At the PET-OMAD-S (machine-learned potential) level, ordered CdSe0.8Te0.2 (No. 119) shows a lowest optical phonon at the zone centre (negative if imaginary) of 29.41 cm⁻¹.
At the DFT-PBEsol level, Tl2LiBiCl6 (thallium lithium bismuth chloride) (No. 123) shows a hole mass (harmonic mean over directions) of 0.182 m_e.
At the DFT-PBEsol level, B11 TiAg (No. 129) (external pressure of 1.5 GPa) shows a volume of 16.4 Å³/atom. Measurements on TiAg (P4/mmm) at ambient pressure find a volume of 17.17 Å³/atom (diffraction).
According to SevenNet-0 (machine-learned potential), Tl2SeBr6 (Fm-3m) (remark: without LO-TO splitting) has a top optical phonon of 192 cm-1.